Calculated properties

Experimentally, unstrained MoN (P63mc) has a volume of 10.01 Å³/atom (diffraction). We ran PET-MAD-S 1.6 (machine-learned potential) on δ3-MoN (biaxial ε$_{∥}$ = -3%, (0001) plane) and found that its average volume per atom is 10 Å3/atom.
In the lab, NaF (Fm-3m) shows a formation enthalpy of -569 kJ/mol (standard enthalpy). When rock-salt NaF (Fm-3m) is calculated with LDA, the heat of formation is -2.9 eV per atom.
When Al4 As3 In3 P4 (#160) is calculated with PBE, the average electron effective mass is 0.09 m_0.
When Ag1 Cr1 S1 Se1 (#160) (uniaxial [0001] strain of +0.5%) is calculated with PBEsol, the net magnetic moment μ is 0.8 Bohr magnetons per atom.
When Ga4 S1 Se2 Te1 (#156) (biaxial ε$_{∥}$ = -3%, (0001) plane) is calculated with PBE+D3(BJ), the average volume per atom is 24 Å3/atom.
We ran PET-MAD-S 1.6+D3(BJ) (machine-learned potential) on Ba1 Cl2 F2 Hg1 (#166) and found that its heat of formation is -2.2 eV per atom.
We ran PBEsol on FeIr3Sn4 (R3) (+2.4% biaxial strain in the (0001) plane) (remark: not the ground state) and found that its out-of-plane strain normal to (0001) is -3.550 %.
When Pt2Co2SiGe3 (Pm) is calculated with PBEsol, the average volume per atom is 14 Å3/atom.
We ran r²SCAN+rVV10 on CsLiCoF4 (P4/mmm) and found that its maximum spin magnetic moment on a single atom is 2.516 Bohr magnetons.
When Al1 O2 Rb1 (#227) is calculated with PBE, the average electron effective mass is 0.39 m_0.
As measured, CdO (Fm-3m) has a smallest direct gap of 2.3 eV (approximate). We ran PBE0 on zinc-blende CdO and found that its calculated lowest direct band-gap energy E$_{dir}$ is 1.635 eV.
When Nb1 O6 Sr2 Ti1 (#123) (+1.5% [110]/[001] shear strain) is calculated with PBEsol, the density of states N(E) averaged over approximately E$_{F}$ ± 0.2 eV is 0.189 states/eV per atom, the ΔE vs. the undeformed cell is 0.753 meV atom⁻¹ and the τ is 1.294 GPa.
When Cu2In2Se3S (C2) is calculated with SevenNet-l3i5+D3(BJ) (machine-learned potential), the modulus of rigidity (Hill average) is 17.68 GPa, the isotropic Young's modulus in the Voigt–Reuss–Hill (VRH) scheme is 48.61 GPa, the ν$_{H}$ is 0.375, the isotropic aggregate V$_{P}$ is 3.994 km/s, the v$_{t}$ (polycrystal) is 1.788 km/s and the Debye temperature from elastic constants is 209.7 K.
When unstrained Fe1 Ni1 (P4/mmm) is measured, the volume is 11.49 Å³/atom (diffraction). We ran PBE on Fe1 Ni1 (#12) (uniaxial [010] strain of +3%) and found that its average volume per atom is 11 Å3/atom.
We ran PBE on O6 Si2 Ti1 (#5) (biaxial ε$_{∥}$ = -0.75%, (001) plane) (remark: without LO-TO splitting) and found that its highest Γ-point phonon frequency is 1083 cm-1.
When Ba2 O9 Pb1 Sn3 (#123) is calculated with r2SCAN, the average electron effective mass is 0.24 m_0.